Hf2CuSn (#123) by HSE12s → DOS within ~0.2 eV of EF 0.663 states/eV per atom, average band velocity magnitude at EF 4.039 10⁵ m/s, Voigt–Reuss–Hill shear modulus 47.88 GPa, Young's modulus (Voigt–Reuss–Hill average) 126.1 GPa, C11 159.4 GPa, C12 83.05 GPa
HfTiMnCo (#99) by DFT (r2SCAN) → atomic volume 14.1 Å3/atom
Be2Mg2Se3Te (#160), +1% uniaxial strain parallel to [1-100] by r2SCAN+SOC → theoretical band gap Eg 1.46 eV
Be4Br6ICl (P1) by r2SCAN+D3(BJ) → me* 0.54 m₀
Hf6NiPt (#200) by PET-OMat-S (machine-learned potential) → Voigt–Reuss–Hill shear modulus 27.25 GPa, Young's modulus (Voigt–Reuss–Hill average) 76.15 GPa, C11 193.0 GPa, C12 88.50 GPa, C44 17.07 GPa, Poisson's ratio (Hill) 0.397
SrGaScS4 (P4/nbm) by hybrid DFT (HSE06) → C13 15.91 GPa, C33 118.7 GPa, C44 11.99 GPa, Poisson's ratio (Hill) 0.286, longitudinal wave velocity of the polycrystalline aggregate 4.253 km/s, transverse elastic wave velocity in the polycrystal 2.327 km/s
rock-salt PbSe (Fm-3m), +2.4% biaxial strain in the (110) plane by DFT (LDA) → theoretical band gap Eg 0.00 eV [expt.: unstrained PbSe (Fm-3m): band gap 0.28 eV (300 K)]
NbSi (#62) by DFT (LDA) → DOS within ~0.2 eV of EF 0.574 states/eV per atom
CaY2S3O (#8) by hybrid DFT (HSE06) → transverse elastic wave velocity in the polycrystal 3.341 km/s, Debye temperature (elastic) 388.9 K
CdAuSn (#216), in the AgAuSn lattice by DFT (LDA) → DOS within ~0.2 eV of EF 0.286 states/eV per atom, average band velocity magnitude at EF 11.72 10⁵ m/s
BaMn2SbAs (#107) by DFT-PBEsol (remark: not the ground state) → DOS within ~0.2 eV of EF 0.689 states/eV per atom, spin polarization ratio near the Fermi energy -16.96 %, Voigt–Reuss–Hill shear modulus 39.45 GPa, Young's modulus (Voigt–Reuss–Hill average) 99.82 GPa, C11 114.6 GPa, C12 55.02 GPa
AgInSe2 (R-3m), +1.5% uniaxial strain along [1-100] by HSEsol → atomic volume 22.0 Å3/atom [expt.: unstrained AgInSe2 (I-42d): volume 27.00 Å³/atom (diffraction)]
AuRhO2 (#194) by DFT-PBEsol (remark: without LO-TO splitting) → maximum zone-center phonon frequency (no LO-TO splitting) 636 cm^-1
Zn5S3Te2 (C2) by SOGGA11 → me* 0.14 m₀
TaZnGaGe (I-4m2) by hybrid DFT (HSE06) → bulk elastic modulus 140 GPa
AgCuHgSnSe4 (I-4), on the lattice of AgCuHgGeSe4 by DFT (r2SCAN) → average nearest-neighbor distance 2.442 Å, average distance from the Sn site to its 4 nearest neighbors 2.544 Å
BeHgCd2S4 (R3m) by hybrid DFT (HSE06) → theoretical Eg^dir 1.746 eV, reciprocal of the direction-averaged inverse hole effective mass 0.424 m₀, Voigt–Reuss–Hill shear modulus 16.68 GPa, Young's modulus (Voigt–Reuss–Hill average) 45.99 GPa, C11 76.06 GPa, C12 52.13 GPa
Sn2TaNbO7 (#8), +1% uniaxial strain parallel to [001] by DFT (r2SCAN) (remark: doubtful: two programs disagree under PBEsol) → longest Sn–neighbour distance in the first coordination sphere 2.613 Å
GeMoTe3 (#148) by rVV10 (remark: without LO-TO splitting) → maximum zone-center phonon frequency (no LO-TO splitting) 261 cm^-1
RbNa5P2 (#156) by DFT (r2SCAN) (remark: doubtful: two programs disagree under PBEsol) → lattice parameter c 10.15 Å
Ti2TaMoSi4 (Pmm2) by rSCAN → DOS within ~0.2 eV of EF 0.467 states/eV per atom
BaSnBiTaO6 (Cm) by DFT-PBEsol → me* 0.64 m₀
GeScSbSe (#156) by HSE06+D3(BJ) → theoretical band gap Eg 0.75 eV
Sb2Se3 (#11) by PET-OMAD-S (machine-learned potential) → atomic volume 28.4 Å3/atom [expt.: Sb2Se3 (Pnma): volume 27.09 Å³/atom (diffraction)]
CuAgHgSiTe4 (#82) by B1WC → theoretical band gap Eg 0.68 eV
CoFeSb (#129) by r2SCAN+rVV10 → DOS within ~0.2 eV of EF 0.338 states/eV per atom, spin polarization ratio near the Fermi energy -7.54 %, maximum local spin moment 2.922 Bohr magnetons
TiMo2Al (#40) by SCAN (remark: doubtful: it includes the strain energy of another functional's geometry) → formation energy per atom -0.28 eV/atom
AlSbO4 (#63) by hybrid DFT (HSE06) → theoretical band gap Eg 3.22 eV
MnOsAl (#129) by HSE12 → atomic volume 12.4 Å3/atom
Cd4SSe2Te (Amm2) by DFT (r2SCAN) → minimum optical phonon frequency ω_min at the Γ point (imaginary modes negative) 28.46 cm^-1, mean κ_lat (T = 300 K) 4.451 W/(m·K), directionally averaged lattice thermal conductivity at 300 K without isotope scattering 4.511 W/(m·K)
AuAlSe2 (#13) by SevenNet-0 (machine-learned potential) → Debye temperature (elastic) 185.7 K
Ta4CuNiAl4 (#38) by DFT-PBEsol → minimum optical phonon frequency ω_min at the Γ point (imaginary modes negative) 84.90 cm^-1